Calculated properties

compound	space group	system	method	remark	result	expt.
Co1 Ni1 Si2	Pmc2$_{1}$, No. 26	(001) plane strained biaxially by -1.6%	GGA-PBEsol	-	electronic DOS in a window of about ±0.2 eV centered on the Fermi energy 0.346 states/eV per atom; strain energy 5.286 meV/atom; direction-averaged in-plane stress σ$_{ip}$ (positive for tension) -4.400 GPa	-
Co1 Th1 Zn4	Cmcm, No. 63	-	AM05	doubtful: it includes the strain energy of another functional's geometry	ΔE$_{f}$ -0.16 eV/atom	-
Ge2 Mg1 O5 Zr1	P3m1, No. 156	+1.5% biaxial strain parallel to (0001), zero out-of-plane strain	rVV10	without LO-TO splitting	top zone-centre optical mode 629 cm-1	-
MgCd2SnO4	Amm2	-	LAK	doubtful: it includes the strain energy of another functional's geometry	ΔE$_{f}$ -1.62 eV/atom	-
Mo1 Te4 W1	P$\bar{6}$m2, No. 187	-	r²SCAN+rVV10	-	ΔE$_{f}$ -0.19 eV/atom	-
Cu2 Ge1 Pb1 S4	I$\bar{4}$, No. 82	(001) plane strained biaxially by +1.2%	WC	doubtful	average electron effective mass 0.45 m_0	-
Co4B3	C2/c	-	GGA-PBE	-	mean atomic volume 8.3 A^3/atom	-
Al1 La3	Pm$\bar{3}$m, No. 221	-	MACE-MPA-0 (machine-learned potential)	-	ΔE$_{f}$ -0.19 eV/atom	-
Cu1 I2 Na1	P4/mmm, No. 123	-	PET-MAD-S 1.6 (machine-learned potential)	without LO-TO splitting	top zone-centre optical mode 194 cm-1	-
CdMgSn2O6	R3	+1.2% biaxial strain in the (11-20) plane	MACE-MPA-0 (machine-learned potential)	-	mean atomic volume 12.7 A^3/atom	-
MoNiP2	P-3m1	-0.8% biaxial strain in the (0001) plane	GGA-PBEsol	-	electronic DOS in a window of about ±0.2 eV centered on the Fermi energy 0.259 states/eV per atom; strain energy 1.813 meV/atom; direction-averaged in-plane stress σ$_{ip}$ (positive for tension) -2.749 GPa	-
Au1 Pd1 Sn8	C222, No. 21	under uniaxial strain of +0.8% in the [010] direction	GGA-PBEsol	doubtful	electronic DOS in a window of about ±0.2 eV centered on the Fermi energy 0.430 states/eV per atom; strain energy 0.178 meV/atom	-
FeIr3	Pm-3m	-	WC	not the ground state	magnetic moment 0.72 μ_B/atom	-
Th2BiPTe2	P-4m2	-	PBEsol+SOC	-	electronic DOS in a window of about ±0.2 eV centered on the Fermi energy 0.419 states/eV per atom	-
Cu4ICl3	P-43m	-	PBE0	doubtful: the pseudopotential, basis or grid may have caused an error	calculated band-gap energy 2.21 eV	-
Co3NiSi8	R-3m	-	MS2	-	electronic DOS in a window of about ±0.4 eV centered on the Fermi energy 0.263 states/eV per atom	-
Cd1 F4 Zn1	Cmmm, No. 65	under uniaxial strain of -1% in the [100] direction	GW (G0W0@PBE)	-	calculated minimum direct band gap 6.123 eV	-
Pt2 Si1	P6$_{3}$/mmc, No. 194	pressure: 20 GPa	GGA-PBEsol	-	electronic DOS in a window of about ±0.2 eV centered on the Fermi energy 0.447 states/eV per atom	-
hcp Rb	P6$_{3}$/mmc, No. 194	-	GGA-PBE	without LO-TO splitting	top zone-centre optical mode 46 cm-1	-
Ba4ICl7	Pm	-	DFT-LDA	-	polycrystalline shear modulus in the Voigt-Reuss-Hill approximation 15.26 GPa; E$_{Hill}$ 40.67 GPa; ν$_{H}$ 0.333; aggregate compressional wave velocity V$_{P}$ 3.666 km/s; polycrystalline transverse sound velocity 1.834 km/s	-
B1 GaAs	-	-	PET-OMAD-S (machine-learned potential)	without LO-TO splitting	top zone-centre optical mode 128 cm-1	GaAs (F-43m): highest zone-centre phonon = 267.5 cm⁻¹ (zone-centre TO phonon)
ferroelectric LiNbO$_{3}$	-	under uniaxial strain of +0.8% in the [11$\bar{2}$0] direction	SevenNet-0 (machine-learned potential)	-	lowest optical phonon frequency at Γ (imaginary shown as negative) 132.7 cm-1	-
rock-salt SiC	Fm-3m	+3.6% uniaxial strain along [111]	GGA-PBEsol	-	lowest optical phonon frequency at Γ (imaginary shown as negative) 376.5 cm-1	-
TiMn$_{2}$ Laves phase	-	(0001) plane strained biaxially by +2.4%	GGA-PBE	doubtful	largest on-site spin moment 0.652 Bohr magnetons	-